Computed values

With HSE06 hybrid DFT, we obtain for vanadium at the Ge position (site 1 of 2) in germanium disulphide (GeS₂) (space group Fdd2) (1 in 12) an a-axis lattice constant of 10.95 Å, a lattice parameter b of 22.79 Å, a length of lattice vector c of 8.349 Å, an average distance from the dopant site to its 4 nearest neighbors of 2.218 Å and an atomic volume change ΔΩ/Ω0 of 0.243 %.
With r2SCAN meta-GGA, we obtain for Sn₆Au₃Ni₂Co (space group C2/m) an a-axis lattice constant of 12.75 Å, a lattice parameter b of 4.121 Å, a length of lattice vector c of 8.887 Å, a ρ of 10.53 g/cm3, an avg. NN distance rNN of 2.616 Å and a ∠(a, c) of the conventional cell of 92.25 °.
Calculations on ordered Sr₀.₇₅Ca₀.₂₅Al₂ (space group P3m1) with r2SCAN meta-GGA yield an a-axis lattice constant of 5.822 Å and a length of lattice vector c of 9.422 Å.
Calculations on Te at the As position (Te_As) (site 3 of 4) in Ga₆PAs₄Sb (space group Pmm2) (1 in 8) with r2SCAN meta-GGA yield an a-axis lattice constant of 4.086 Å, a lattice parameter b of 4.127 Å, a length of lattice vector c of 17.11 Å, an average distance from the dopant site to its 4 nearest neighbors of 2.698 Å and an atomic volume change ΔΩ/Ω0 of 3.336 %.
Calculations on O substituting for F (site 2 of 5) in CsBC2F8 (space group P21/m) (1 in 16) with r2SCAN meta-GGA yield an a-axis lattice constant of 5.990 Å, a lattice parameter b of 7.496 Å, a length of lattice vector c of 8.048 Å, an average distance from the dopant site to its nearest neighbor of 1.231 Å and an atomic volume change ΔΩ/Ω0 of 0.399 %.
Calculations on ordered Mg₀.₅Zn₀.₅O (space group Pmc2₁) with r2SCAN meta-GGA yield an a-axis lattice constant of 3.263 Å, a lattice parameter b of 5.615 Å, a length of lattice vector c of 5.161 Å, a ρ of 4.274 g/cm3, an avg. NN distance rNN of 1.964 Å and a smallest interatomic separation of 1.957 Å.
With r2SCAN meta-GGA, we obtain for Br at the F position (Br_F) (site 1 of 3) in MnSrF₅ (space group C2/c) (1 in 20) (remark: not the ground state) an a-axis lattice constant of 9.443 Å, a lattice parameter b of 6.513 Å, a length of lattice vector c of 8.756 Å, an average distance from the dopant site to its 2 nearest neighbors of 2.690 Å and an atomic volume change ΔΩ/Ω0 of 5.609 %.
With r2SCAN meta-GGA, we obtain for Mg2Zn3Al (space group R-3m) an a-axis lattice constant of 5.216 Å and a length of lattice vector c of 12.69 Å.
Calculations on Mo₂W₃S₆Se₄ (space group Cm) with r2SCAN+D3(BJ) yield an a-axis lattice constant of 12.80 Å, a lattice parameter b of 3.224 Å, a length of lattice vector c of 14.53 Å, a ρ of 7.298 g/cm3, an avg. NN distance rNN of 2.431 Å and a ∠(a, c) of the conventional cell of 108.3 °.
Calculations on Cd at the Al position (Cd_Al) in Al₂In (space group P3̄m1) (1 in 18) with r2SCAN meta-GGA yield an a-axis lattice constant of 3.031 Å, a length of lattice vector c of 7.440 Å, an average distance from the dopant site to its 12 nearest neighbors of 3.068 Å and an atomic volume change ΔΩ/Ω0 of 1.591 %.
Calculations on molybdenum diarsenide (MoAs₂) (space group C2/m) with r2SCAN meta-GGA yield an a-axis lattice constant of 9.069 Å, a lattice parameter b of 3.325 Å, a length of lattice vector c of 7.742 Å and a ∠(a, c) of the conventional cell of 119.3 °. Experiment gives it a = 9.064, b = 3.295, c = 7.715 Å (on the paper's own axes).
With r2SCAN meta-GGA, we obtain for Zn at the Fe position (Zn_Fe) (11-fold site) in Fe₆MgP₄ (space group P6̄m2) (16.7% Zn) (remark: doubtful) an a-axis lattice constant of 6.686 Å, a length of lattice vector c of 3.385 Å, an average distance from the dopant site to its 11 nearest neighbors of 2.561 Å and an atomic volume change ΔΩ/Ω0 of 8.146 %.